Calculated properties

Measurements on bulk PbFCl (P4/nmm) find an optical gap of 4.59 eV (single crystal, transmission edge). HSE06 hybrid DFT gives the (100) surface of matlockite (PbFCl) (space group P4/nmm) (8.1 Å film) a calculated smallest direct gap of 4.955 eV.
MACE-MPA-0 (machine-learned potential) predicts that MnSTe (space group Pca21) has an energy of formation of -0.3 eV per atom.